Computed values

AlBAs2 (space group P-4m2), -1% biaxial strain parallel to (001) by DFT (r2SCAN) → energy relative to the unstrained cell 2.142 meV/atom, mean in-plane stress, positive in tension -1.892 GPa
SrPdAs (space group Cmcm) by optB88-vdW → theoretical band gap 0.00 eV
BaRh3B2 (space group P6/mmm), ε_biax = +2% in the (0001) plane, all other strains zero by DFT (PBEsol) (remark: without LO-TO splitting) → highest zone-center phonon frequency 531 cm-1
Ca3Cd2Cu2As4 (space group P-3m1), -1.5% biaxial strain parallel to (11-20) by DFT (r2SCAN) (remark: without LO-TO splitting) → highest zone-center phonon frequency 249 cm-1
Cs2KZrOH5 (space group I4mm), under uniaxial strain of +0.5% in the [100] direction by DFT (r2SCAN) (remark: without LO-TO splitting) → highest zone-center phonon frequency 1456 cm-1
Pb5Se4Te (space group C2/m), under uniaxial strain of +1.5% in the [001] direction by hybrid DFT (HSE06) (remark: without LO-TO splitting) → highest zone-center phonon frequency 134 cm-1
YMg2SbO6 (space group R3) by SevenNet-0 (machine-learned potential) → elastic constant C44 76.24 GPa, Poisson's ratio (Hill average) 0.285, longitudinal speed of sound in a polycrystal 6.978 km/s, transverse speed of sound in a polycrystal 3.829 km/s, elastic Debye temperature 553.0 K
LaPt4Al3 (space group R-3m) by HISS → volume 17.6 Å³/atom
Ca2La4Pd3Pt3 (space group I4/mmm) by mBEEF (remark: doubtful: it includes the strain energy of another functional's geometry) → energy of mixing from CaLa2Pd3 and CaLa2Pt3 in the P4/mmm structure -10.29 meV/atom
InAlGa2P4 (space group Amm2), in the unit cell of InAlGa2As4 by DFT (r2SCAN) (remark: without LO-TO splitting) → highest zone-center phonon frequency 357 cm-1
Ba2PtSe (space group P4/mmm) by TM → hole mass (harmonic mean over directions) 0.317 m_e
InNiCu2Sn8 (space group I4/mmm) by optB86b-vdW (remark: doubtful: it includes the strain energy of another functional's geometry) → formation energy 0.01 eV/atom
ZrS (space group P4/nmm), -0.8% biaxial strain in the (110) plane by TM → volume 17.4 Å³/atom; vs lab value: unstrained ZrS (P4/nmm): volume = 19.88 Å³/atom (diffraction)
Cu6AuAl (space group P-6m2) by DFT (PBEsol) → bulk modulus 161 GPa
Ti2GeAsTe2 (space group P-4m2) by SCAN+rVV10 → formation energy -0.67 eV/atom
wurtzite BeO by DFT (r2SCAN) → elastic constant C44 146.4 GPa, Poisson's ratio (Hill average) 0.202, longitudinal speed of sound in a polycrystal 12.08 km/s, transverse speed of sound in a polycrystal 7.380 km/s, elastic Debye temperature 1276 K; vs lab value: C44 = 147.7 GPa (single crystal, 300 K), Poisson's ratio = 0.26 (ceramic, 99.5% BeO), longitudinal speed of sound = 12.157 km/s (wurtzite, 298 K, Hill average of single-crystal elastic constants, ultrasonic pulse), transverse speed of sound = 7.3 km/s, Debye temperature = 1173 K